First-principles data

NbTiO4 in Cmmm, -1.5% axial strain in the [100] direction | PET-MAD-S 1.6 (machine-learned potential) | volume 11.0 Å³ per atom
SnSi5 in I-4m2 | LAK | volume 22.8 Å³ per atom
NiZr2 in I4/mcm, biaxially strained by +2.4% in the (001) plane | LDA | volume 17.6 Å³ per atom [observed: unstrained NiZr2 (I4/mcm): volume = 18.47 Å³/atom (diffraction)]
SbNbBi2I2 in P-6m2 | PBE+D3(BJ) | volume 28.4 Å³ per atom